DFT results

Within HSEsol, Ca$_2$Fe$_2$O$_5$ (space group Pnma) is found to have a spin moment of Fe of 3.90 μB. Experimentally, Ca2Fe2O5 (Pnma) has an ordered moment of 4.5 μB (for Fe, 4.2 K). Within HSE06+D3, PbCuAsS$_3$ (space group Pmn2$_1$) is found to have a calculated least direct gap of 1.72 eV. Experimentally, it has a band gap of 1.33 eV (295 K). Within optB86b-vdW, GdCd$_4$O(BO$_3$)$_3$ (space group Cm) is found to have a volume of 12.1 Å³/atom. In experiments on GdCd4O(BO3)3 (Cm), the volume is 12.04 Å³/atom (293 K, diffraction). Within BEEF-vdW, with its ensemble's spread, ScNi (space group Pm$\bar{3}$m) is found to have an energy of formation of -0.53 eV/atom. Experiment gives ScNi (Pm-3m) a formation enthalpy of -0.4633 eV/atom (powder, direct synthesis calorimetry).